First-principles data

formula	symmetry	expt.	theory	average volume per atom [Å^3/atom]
barium iodide (BaI2)	Fm-3m	BaI2 (Pnma): volume 42.18 Å³/atom (diffraction)	TPSS	48.2